Calculated properties

Task: estimate the r2SCAN meta-GGA result for a hexagonal CeAgPb(10-10) slab [P6_3mc] (film 8.4 angstroms in thickness).
Answer: magnetic moment 0.33 μB/atom

Q: What does MS-PBEl give for UAsS [I4/mmm]?
A: The magnetic moment is 0.73 μB/atom.
When UAsS (P4/nmm) is measured, the saturation moment per atom is 0.39 μB (4.2 K, spontaneous moment from easy-axis magnetisation).

Q: What does r2SCAN meta-GGA give for a cubic USb(001) slab [Fm-3m] (film 12.2 angstroms in thickness) (remark: doubtful: the run may have ended in a false, metastable or unconverged electronic or spin state)?
A: The magnetic moment is 1.47 μB/atom.

Q: What does DFT (PBEsol) give for a LiVSi2O6 pyroxene(001) slab (film 9.9 angstroms in thickness)?
A: The magnetic moment is 0.20 μB/atom.